* rhombohedral Sc3In2N5 [R-3m]: PET-OMAD-S (machine-learned potential) shear modulus (Hill average) 110.5 GPa, Young's modulus (Hill average) 277.7 GPa, elastic constant C11 375.1 GPa, elastic constant C12 116.3 GPa, elastic constant C13 97.60 GPa, elastic constant C33 341.9 GPa
* hexagonal Mn6GaBi [P-6m2]: PET-OMat-S (machine-learned potential) shear modulus (Hill average) 23.10 GPa, Young's modulus (Hill average) 62.50 GPa, elastic constant C11 86.57 GPa, elastic constant C12 71.49 GPa, elastic constant C13 37.94 GPa, elastic constant C33 180.0 GPa
* trigonal In2AuSb3 [P-3m1]: PET-OMat-S (machine-learned potential) shear modulus (Hill average) 10.75 GPa, Young's modulus (Hill average) 29.91 GPa, elastic constant C11 57.08 GPa, elastic constant C12 32.93 GPa, elastic constant C13 44.92 GPa, elastic constant C33 57.44 GPa
* tetragonal Fe6CoNi [P4/mmm]: EAM (force field) shear modulus (Hill average) 69.35 GPa, Young's modulus (Hill average) 183.1 GPa, elastic constant C11 300.1 GPa, elastic constant C12 63.67 GPa, elastic constant C13 147.9 GPa, elastic constant C33 206.2 GPa
* PtCo3GeSi3 [Pm]: MACE-MPA-0 (machine-learned potential) shear modulus (Hill average) 84.00 GPa, Young's modulus (Hill average) 217.8 GPa, Poisson's ratio (Hill average) 0.296, longitudinal speed of sound in a polycrystal 5.860 km/s, transverse speed of sound in a polycrystal 3.152 km/s, elastic Debye temperature 445.8 K
* Janus SnSSe [P3m1]: PET-OMat-S+D3(BJ) (machine-learned potential) shear modulus (Hill average) 19.98 GPa, Young's modulus (Hill average) 50.50 GPa, elastic constant C11 112.0 GPa, elastic constant C12 31.29 GPa, elastic constant C13 15.65 GPa, elastic constant C33 32.90 GPa
* cubic Ta3TiSi4 [Pm-3m]: PET-OMat-S (machine-learned potential) shear modulus (Hill average) 42.00 GPa, Young's modulus (Hill average) 114.6 GPa, elastic constant C11 333.3 GPa, elastic constant C12 45.47 GPa, elastic constant C44 12.13 GPa, Poisson's ratio (Hill average) 0.365
* anatase-type ZrO2 [I41/amd]: DFT (r2SCAN) shear modulus (Hill average) 39.82 GPa, Young's modulus (Hill average) 111.5 GPa, energy relative to the rutile structure -13.80 meV/atom, Poisson's ratio (Hill average) 0.400, longitudinal speed of sound in a polycrystal 7.092 km/s [measured: ZrO2 (monoclinic, P21/c): shear modulus 97 GPa (polycrystal, extrapolated to zero porosity), Poisson's ratio 0.3 (ceramic); ZrO2 (phase not stated): Young's modulus 190 GPa (298 K), longitudinal speed of sound 7020 m/s (ceramic, sample density 5.70 g/cm3)]
* rhombohedral W3Fe [R-3m]: PET-OMat-S (machine-learned potential) shear modulus (Hill average) 114.6 GPa, Young's modulus (Hill average) 302.6 GPa, elastic constant C11 428.2 GPa, elastic constant C12 191.2 GPa, elastic constant C13 203.3 GPa, elastic constant C33 476.6 GPa
* monoclinic Ru2CoNiSi8 [C2/m]: MACE-MPA-0 (machine-learned potential) shear modulus (Hill average) 47.92 GPa, Young's modulus (Hill average) 131.8 GPa, Poisson's ratio (Hill average) 0.375, longitudinal speed of sound in a polycrystal 6.684 km/s, transverse speed of sound in a polycrystal 2.991 km/s, elastic Debye temperature 416.2 K
* rutile TiO2 [P42/mnm]: SCAN shear modulus (Hill average) 108.7 GPa, Young's modulus (Hill average) 282.9 GPa, elastic constant C11 284.7 GPa, elastic constant C12 215.1 GPa, elastic constant C13 165.0 GPa [measured: shear modulus 112.44 GPa (rutile, single crystal, 298 K, Hill average from single-crystal constants, ultrasonic pulse), Young's modulus 284.2 GPa (rutile, polycrystal, 298 K), C11 273 GPa (rutile, single crystal, 293 K), C12 176 GPa (rutile, single crystal, 293 K), C13 149.57 GPa (rutile, single crystal, 298 K)]
* half-Heusler VFeSb, lattice parameters set to NbFeSb values: PET-OMat-S (machine-learned potential) shear modulus (Hill average) 42.94 GPa, Young's modulus (Hill average) 112.6 GPa, elastic constant C11 203.5 GPa, elastic constant C12 47.60 GPa, elastic constant C44 28.14 GPa, Poisson's ratio (Hill average) 0.311
* tetragonal Ba2Pd4PBi3 [P4mm]: PET-OMat-S (machine-learned potential) shear modulus (Hill average) 20.00 GPa, Young's modulus (Hill average) 52.81 GPa, elastic constant C11 92.70 GPa, elastic constant C12 21.43 GPa, elastic constant C13 39.87 GPa, elastic constant C33 57.50 GPa
* LuInGa2O6 [P-3m1]: MACE-MPA-0 (machine-learned potential) shear modulus (Hill average) 73.49 GPa, Young's modulus (Hill average) 192.2 GPa, elastic constant C11 246.3 GPa, elastic constant C12 125.5 GPa, elastic constant C13 128.0 GPa, elastic constant C33 245.2 GPa
* cubic BaCd4La [F-43m]: PET-MAD-S 1.6 (machine-learned potential) shear modulus (Hill average) 22.88 GPa, Young's modulus (Hill average) 58.05 GPa, elastic constant C11 80.34 GPa, elastic constant C12 22.53 GPa, elastic constant C44 19.56 GPa
* monoclinic ZrSi3C2Ge2 [Pm]: PET-OMat-S (machine-learned potential) shear modulus (Hill average) 62.98 GPa, Young's modulus (Hill average) 159.7 GPa
* cubic GaSb [F-43m], lattice parameters set to InSb values: MACE-MPA-0+D3(BJ) (machine-learned potential) shear modulus (Hill average) 20.60 GPa, Young's modulus (Hill average) 44.49 GPa, elastic constant C11 37.11 GPa, elastic constant C12 7.90 GPa, elastic constant C44 25.95 GPa, Poisson's ratio (Hill average) 0.080 [measured: unstrained GaSb (phase not stated): shear modulus 34.2 GPa (isotropic average); unstrained GaSb (sphalerite, F-43m): Young's modulus 76 GPa, Poisson's ratio 0.3]
* CdI2-type HfS2: PBE+D3(BJ) shear modulus (Hill average) 29.14 GPa, Young's modulus (Hill average) 70.66 GPa, elastic constant C11 146.2 GPa, elastic constant C12 27.22 GPa, elastic constant C13 9.08 GPa
* trigonal Mg3Sb2 [P-3m1]: r²SCAN+D3(BJ) shear modulus (Hill average) 21.55 GPa, Young's modulus (Hill average) 56.33 GPa, elastic constant C11 85.45 GPa, elastic constant C12 41.92 GPa, elastic constant C13 23.10 GPa [measured: shear modulus 15.7 GPa (resonant ultrasound spectroscopy), Young's modulus 41 GPa (approximate value)]
* rhombohedral Li3Fe3PdO8 [R-3m]: PET-OMat-S (machine-learned potential) shear modulus (Hill average) 50.65 GPa, Young's modulus (Hill average) 130.1 GPa, elastic constant C11 253.9 GPa, elastic constant C12 76.68 GPa, elastic constant C13 37.75 GPa, elastic constant C33 140.8 GPa
* InGaTe2 [P-6m2]: PBE+D3(BJ) shear modulus (Hill average) 16.00 GPa, Young's modulus (Hill average) 39.67 GPa, elastic constant C11 60.31 GPa, elastic constant C12 18.75 GPa, elastic constant C13 12.01 GPa
* zincite (ZnO): PET-MAD-S 1.6 (machine-learned potential) shear modulus (Hill average) 41.11 GPa, Young's modulus (Hill average) 112.9 GPa, elastic constant C11 206.8 GPa, elastic constant C12 129.0 GPa, elastic constant C13 111.0 GPa, elastic constant C33 219.3 GPa [measured: shear modulus 45.6 GPa (ceramic, pore-free), Young's modulus 129 GPa (approximate, value used for microwire), C11 209.7 GPa (single crystal), C12 121.1 GPa (single crystal), C13 106.1 GPa (hexagonal), C33 209.5 GPa (hexagonal)]
* tetragonal Mg2Zn3O5 [I-4m2]: SevenNet-0 (machine-learned potential) shear modulus (Hill average) 40.70 GPa, Young's modulus (Hill average) 109.9 GPa, elastic constant C11 196.8 GPa, elastic constant C12 61.16 GPa, elastic constant C13 109.5 GPa, elastic constant C33 144.5 GPa
* trigonal SiSSe [P3m1]: PET-OMat-S+D3(BJ) (machine-learned potential) shear modulus (Hill average) 22.97 GPa, Young's modulus (Hill average) 59.03 GPa, elastic constant C11 158.4 GPa, elastic constant C12 42.45 GPa, elastic constant C13 20.25 GPa, elastic constant C33 36.63 GPa